First-principles data

orthorhombic Ni2Ge(001) surface, d_slab = 14.6 Å / GGA-PBE / surface energy γ 1.55 J/m2
monoclinic YInTe2Cl2 [Pc, no. 7], sheet, number of layers: 1 / PBE+D3(BJ) / ⟨dNN⟩ 2.672 Å / thickness excluding van der Waals radii 3.591 Å / unit cell dimension a 7.722 Å / cell length b 7.968 Å
monoclinic ordered Sn0.5Ge0.5O2(010) surface [P21/c, no. 14], d_slab = 4.9 Å / HSE06@PBE / calculated Eg 2.77 eV
rhombohedral TiHfCN [R3m, no. 160], Ta replacing Hf (Ta_Hf), 1/7 substitution / r2SCAN meta-GGA (remark: doubtful) / substitutional energy 1.12 eV
spinel GeFe2O4 / GGA-PBEsol / atomic volume 10.4 Å^3/atom; vs expt.: volume = 10.63 Å³/atom (diffraction)
tetragonal PtZnO2 [P4/nmm, no. 129], sheet, 2 ML / rev-vdW-DF2 / ⟨dNN⟩ 2.059 Å / thickness excluding van der Waals radii 9.949 Å / mean layer spacing 6.218 Å
orthorhombic YAlO3 [Pnma, no. 62], neutral Al vacancy (V_Al), 40-atom supercell / AM05 / calculated largest energy gap near the Fermi level 5.414 eV / calculated gap between the highest occupied and lowest unoccupied levels 0.000 eV
orthorhombic Y3ScIn2N6 [Pmmm, no. 47] / MACE-MPA-0 (machine-learned potential) / aggregate shear-wave velocity VS 4.047 km s⁻¹ / θD from elastic constants 557.0 K